Ti<sub>2</sub>NaKO<sub>5</sub> (space group Cm) / HSE / calculated direct gap E<sub>g</sub>^dir: 5.11 eV
ScOCl (scandium oxychloride) (space group P-6m2) / HSE / calculated direct gap E<sub>g</sub>^dir: 4.49 eV
NaRbSiF<sub>6</sub> (space group F-43m) / HSE / calculated direct gap E<sub>g</sub>^dir: 9.07 eV
WNbCsO<sub>6</sub> (space group P2<sub>1</sub>2<sub>1</sub>2<sub>1</sub>) / r²SCAN / calculated direct gap E<sub>g</sub>^dir: 3.56 eV
hexagonal potassium fluorosilicate (space group P6<sub>3</sub>mc) / HSE / calculated direct gap E<sub>g</sub>^dir: 9.97 eV; vs lab value: K2SiF6 (Fm-3m): optical gap 9.6 eV (powder, 7.3 K, exciton peak in synchrotron VUV luminescence excitation spectrum)
AlGa<sub>3</sub>Sb<sub>4</sub> (space group I-42m) / HSE / calculated direct gap E<sub>g</sub>^dir: 1.15 eV
ZnPb<sub>2</sub>I<sub>6</sub> (space group Pm) / HSE / calculated direct gap E<sub>g</sub>^dir: 3.20 eV
TiGeO<sub>4</sub> (space group Cmcm) / HSE / calculated direct gap E<sub>g</sub>^dir: 3.36 eV
Li2TiWO6 (space group R3) / HSE / calculated direct gap E<sub>g</sub>^dir: 5.24 eV / calculated fundamental gap including spin–orbit effects: 5.10 eV
α-SnSe (space group Pnma) / HSE / calculated direct gap E<sub>g</sub>^dir: 0.94 eV; vs lab value: smallest direct gap 1.3 eV (bulk)
chalcopyrite copper iron sulfide / HSE / calculated direct gap E<sub>g</sub>^dir: 1.71 eV; vs lab value: CuFeS2 (I-42d): smallest direct gap 0.76 eV (film, spectroscopic ellipsometry)
α-titanium nitride bromide (space group Pmmn) / HSE / calculated direct gap E<sub>g</sub>^dir: 1.57 eV
CsCl-type cesium auride / HSE / calculated direct gap E<sub>g</sub>^dir: 2.03 eV / ρ: 6.51 g/cc; vs lab value: density 7.065 g/cm³ (CsCl type)
LaKGeS<sub>4</sub> (space group P2<sub>1</sub>) / HSE / calculated direct gap E<sub>g</sub>^dir: 3.54 eV; vs lab value: band gap 3.4 eV (monoclinic)
TaSbO<sub>4</sub> (space group C2/c) / HSE / calculated direct gap E<sub>g</sub>^dir: 3.54 eV; vs lab value: TaSbO4 (Pna21): band gap 3.7 eV (powder, diffuse reflectance)
β-lithium orthotantalate / HSE / calculated direct gap E<sub>g</sub>^dir: 6.29 eV; vs lab value: smallest direct gap 4.85 eV (diffuse reflectance)